Computed values

compound & symmetry & system & functional & remark & result & experiment \\
\hline
tetragonal In₂GaNAs₂ & No. 119 & - & PET-MAD-S 1.6 (machine-learned potential) & - & volume per atom 21.8 Å³/atom & - \\
monoclinic Ba₂OTe & No. 12 & neutral vacancy on the O sublattice (VO), biaxially strained by +0.75% in the (112̄0) plane (ordered-cell indices), supercell of 36 atoms & hybrid DFT (HSE06) & - & calculated largest Eg near the Fermi energy 1.142 eV; calculated electronic gap between occupied and empty levels 0.079 eV; net μ_spin per cell 0.000 μ_B; largest single-site spin moment (m_max) 0.000 μ_B & Ba2OTe (P4/nmm): optical gap = 2.93 eV (for light polarised perpendicular to c, at an unstated temperature, by optical absorption, on a thin flake of a single crystal) \\
orthorhombic PtPd₂Ni₃Si₃ & No. 38 & (010) surface, 5.3-Å-thick slab & DFT (r2SCAN) & doubtful: it includes the strain energy of another functional's geometry & surface energy per unit area 1.81 J/m² & - \\
CuGaW2O8 & P2 & neutral W vacancy (6-fold site), 24-atom cell & DFT-PBE & - & average outward movement of the atoms coordinating the defect site 0.216 Å; largest displacement of a host atom 0.387 Å & - \\
orthorhombic W₃Mo & No. 65 & (010) surface, 6.7-Å-thick slab & DFT (LDA) & doubtful & near-Fermi-level density of states (DOS, window half-width ≈ 0.2 eV) 0.927 states/eV per atom & - \\
trigonal GeSi₃C₃Sn & No. 156 & (112̄0) surface, 6.7-Å-thick slab & DFT-PBEsol & - & surface energy per unit area 1.21 J/m² & - \\
In₃Sb₃Se₂STe₆ & - & atomically thin sheet & hybrid DFT (HSE06) & doubtful & IP 5.90 eV & - \\
rhombohedral ScGaN₂ & No. 166 & Sn substitutional on Ga (SnGa), substitution level 1/7 & DFT-PBE & - & a 3.148 Å; c 15.19 Å; doped-site bond distance d_avg, averaged over the 6 nearest neighbours 2.207 Å; ΔV_atom/V_atom 1.974 % & - \\
orthorhombic HfMoP₂ & No. 44 & - & DFT-PBE & - & a 3.264 Å; b-axis length 3.428 Å; c 11.60 Å; density ρ 8.610 g/cc; mean distance to the closest neighbouring atom 2.510 Å; shortest interatomic distance 2.452 Å & - \\
rhombohedral TiSiC₂ & No. 160 & (112̄0) surface, 4.8-Å-thick slab & DFT-PBE & - & IP 4.15 eV & - \\
trigonal Pb₃C₂Ge & No. 156 & (112̄0) surface, 8.0-Å-thick slab & DFT (LDA) & doubtful: it includes the strain energy of another functional's geometry & surface energy per unit area 0.71 J/m² & - \\
Sb2Se2Te & - & As substituting for Te in a sheet, 14.3% As & hybrid DFT (HSE06) & - & calculated largest Eg near the Fermi energy 0.878 eV; calculated electronic gap between occupied and empty levels 0.102 eV; net μ_spin per cell 1 μ_B; largest single-site spin moment (m_max) 0.086 μ_B & - \\
trigonal Ga₂NAs & No. 156 & (112̄0) surface, 3.6-Å-thick slab & DFT-PBE & - & surface energy per unit area 0.02 J/m² & - \\
As₄S₂OSe₃ & - & atomically thin sheet & MACE-MPA-0 (machine-learned potential) & - & formation energy -0.19 eV/atom & - \\
cubic SiSn & No. 216 & - & DFT-PBEsol & - & volume per atom 26.9 Å³/atom & - \\
CdHg3Te4 & P-43m & neutral Te vacancy, 32-atom cell, from the pure elements & PET-OMat-S+D3(BJ) (machine-learned potential) & - & formation energy 1.84 eV & - \\
monoclinic TaNbW₂SSe₇ & No. 6 & - & PBE+D3(BJ) & - & formation energy -0.72 eV/atom & - \\
orthorhombic Ge₃Si₅ & No. 38 & neutral Si interstitial (Siᵢ), (001) biaxial strain ε = +4.5%, 32-atom cell, Ge-rich limit & DFT-PBEsol & doubtful & formation energy 2.56 eV & - \\
orthorhombic Al₂InGaTe₄ & No. 23 & - & DFT-PBE & - & ω_max(Γ) of the simulation cell 300.9 cm⁻¹ & - \\
orthorhombic Nb₂O₅ & No. 59 & (010) surface, 19.3-Å-thick slab & PET-MAD-S 1.6 (machine-learned potential) & - & surface energy per unit area 0.77 J/m² & - \\
GaAlO₃ & - & Sn substitutional on Ga (SnGa) in a sheet, substitution level 1/7 & hybrid DFT (HSE06) & doubtful & calculated largest Eg near the Fermi energy 1.337 eV & - \\
PbCdSnTe3 & P3m1 & (11-20) surface, 6.6 Å film & DFT (r2SCAN) & doubtful: the cell's symmetry or starting geometry may have kept it from a lower structure & IP 4.89 eV & - \\
orthorhombic SnSiO₄ & No. 65 & N substitutional on O (NO) (4-fold site), 12.5% N-doped & PBE0 & - & calculated largest Eg near the Fermi energy 3.822 eV; calculated electronic gap between occupied and empty levels 3.822 eV; net μ_spin per cell 1 μ_B; largest single-site spin moment (m_max) 0.632 μ_B & - \\
rhombohedral Si₅C₂Ge₃ & No. 160 & neutral H interstitial (Hᵢ), supercell size: 30 atoms & DFT-PBEsol & - & largest displacement of a host atom 0.920 Å & - \\
rhombohedral NiO & No. 166 & neutral vacancy on the Ni sublattice (VNi), O-rich environment, 28 atoms per supercell & DFT-PBEsol & doubtful & formation energy -1.45 eV & - \\
trigonal Nb₄WCN₄ & No. 156 & S substitutional on C (SC), substitution level 1/4 & r2SCAN+SOC & - & near-Fermi-level density of states (DOS, window half-width ≈ 0.4 eV) 0.168 states/eV per atom & - \\
Ca2AuN & P21/m & neutral Ca vacancy (15-fold site), 32-atom cell, from the pure elements & vdW-DF-C09 & doubtful: it includes the strain energy of another functional's geometry & formation energy 5.06 eV & - \\
TiNbRu4Al2 & P4/mmm & neutral Al vacancy (site 1 of 2), 32-atom cell & DFT (r2SCAN) & - & near-Fermi-level density of states (DOS, window half-width ≈ 0.4 eV) 0.703 states/eV per atom & - \\
monoclinic Y₂BNBr₂ & No. 8 & - & DFT (LDA) & - & near-Fermi-level density of states (DOS, window half-width ≈ 0.2 eV) 0.335 states/eV per atom & - \\
cubic TiNbCo₄ & No. 216 & Mo substitutional on Nb (MoNb), substitution level 1/4 & PBE+D2 & - & near-Fermi-level density of states (DOS, window half-width ≈ 0.4 eV) 1.541 states/eV per atom; spin polarisation in the vicinity of the Fermi level -11.69 %; largest single-site spin moment (m_max) 0.498 μ_B & - \\
Si4Ge3C & P-43m & neutral Ge-on-C antisite, 32-atom cell & DFT (LDA) & - & near-Fermi-level density of states (DOS, window half-width ≈ 0.4 eV) 0.069 states/eV per atom & - \\
HfSiO4 & Cmmm & (010) surface, 16.3 Å film & DFT-PBE & - & conduction band minimum below the vacuum level 5.45 eV & - \\